Calculated properties

With HSE, we obtain for TiNi₂P₂ [P3̄m1] a lowest optical phonon at the zone centre (negative if imaginary) of 134.2 cm⁻¹.

With r²SCAN, we obtain for ordered AlP₀.₈As₀.₂ [I4̄m2] (at 3 GPa) a computed smallest direct gap of 1.920 eV.

Calculations on hcp Al [P63/mmc] with r²SCAN yield a resistivity from phonons at 300 K (in the basal plane) of 2.598 μΩ cm, a resistivity from phonons at 300 K (along c) of 2.194 μΩ cm, an electron-phonon coupling constant λ of 0.437 and an electrons' mean free path at 300 K of 21.50 nm. In the lab, Al (Fm-3m) shows an electron–phonon coupling constant of 0.38 (by McMillan's formula). In the lab, Al (fcc, Fm-3m) shows a resistivity of 2.82 μΩ cm (293 K). In the lab, Al (phase not stated) shows a resistivity of 2.65 μΩ cm (99.99 percent purity).

With r²SCAN, we obtain for CaMgTe₂ [R3̄m] ((0001) in-plane biaxial strain of -3.6%) a volume of 27.9 Å³ per atom.

With r²SCAN, we obtain for AlB₄As₅ [R3m] a volume of 15.4 Å³ per atom.

With MACE-MPA-0 (machine-learned potential), we obtain for Co₂HfSi₂ [I4/mmm] (shear strain of +3.6% between the [100] and [001] directions) an energy relative to the unstrained cell of 5.704 meV/atom and a shear stress of 3.750 GPa.

With SevenNet-0 (machine-learned potential), we obtain for Sr2BiF2 [I4/mmm] a lowest optical phonon at the zone centre (negative if imaginary) of 57.01 cm⁻¹.

With HSE, we obtain for Y₂PtGe [Amm2] (remark: without LO-TO splitting) a highest zone-center phonon frequency of 196 cm⁻¹.

Calculations on Cd3BeSeTe3 [Pmm2] with HSE yield a lowest optical phonon at the zone centre (negative if imaginary) of 39.81 cm⁻¹.

Calculations on HfZrZn [P6₃/mmc] with GGA-PBEsol yield a resistivity times mean free path, ρλ (in the basal plane) of 12.58 10⁻¹⁶ Ω m², a resistivity times mean free path, ρλ (along c) of 9.146 10⁻¹⁶ Ω m², a Poisson's ratio (Hill average) of 0.331, a longitudinal speed of sound in a polycrystal of 4.143 km/s, a transverse speed of sound in a polycrystal of 2.084 km/s and an elastic Debye temperature of 260.9 K.

With PET-MAD-S 1.6 (machine-learned potential), we obtain for CsRbAg2S2 [P4mm] a formation energy of -0.76 eV per atom.

With HSE06+D3, we obtain for YFI₂ [P6₃/mmc] ((112̄0) in-plane biaxial strain of -1.5%) a strain normal to the (11-20) plane of 0.748 %.

With OFR2, we obtain for LiTiNO [Pmmn] a computed smallest direct gap of 1.200 eV.

With GGA-PBEsol, we obtain for AgTi [P6̄m2] a resistivity at 300 K of 52.7 μΩ cm.

With r²SCAN, we obtain for GeSi₁₁ [Pmm2] a volume of 20.3 Å³ per atom.

With PBEsol+U, we obtain for CdZn3Se3Te [P3m1] (+1.5% uniaxial strain along [11-20]) an energy relative to the unstrained cell of 0.677 meV/atom and a uniaxial stress, positive in tension of 0.786 GPa.

Calculations on BaSrPdGa [R3m] (at 2 GPa) with PET-OMAD-S (machine-learned potential) yield a volume of 31.6 Å³ per atom.

With HSE, we obtain for MnRh₂Al₃ [P4/mmm] a net magnetic moment of 0.52 μB per atom.

Calculations on 2H β-gallium selenide ((101̄0) in-plane biaxial strain of +2%) with PET-OMat-S+D3(BJ) (machine-learned potential) yield a lowest optical phonon at the zone centre (negative if imaginary) of 13.57 cm⁻¹.

With HSE, we obtain for RaBaSrSe3 [C2/m] a computed band gap of 2.94 eV.

Calculations on wurtzite indium phosphide [P6₃mc] ([11̄00] axis strained uniaxially by +0.75%) with r²SCAN0 yield a computed smallest direct gap of 2.416 eV, an energy relative to the unstrained cell of 0.420 meV/atom and a uniaxial stress, positive in tension of 0.730 GPa. In experiments on InP (P63mc), the band gap is 1.42 eV (nanostructure, 300 K, photoluminescence).

With r²SCAN+D3(BJ), we obtain for C₆N₆O₃ [P6₃/m] (at 4 GPa) a volume of 10.9 Å³ per atom.

Calculations on Sc₂SbS [P6̄m2] with r²SCAN yield a formation energy of -1.53 eV per atom.

Calculations on Sc5Au [C2/m] with GGA-PBEsol yield a computed band gap of 0.00 eV.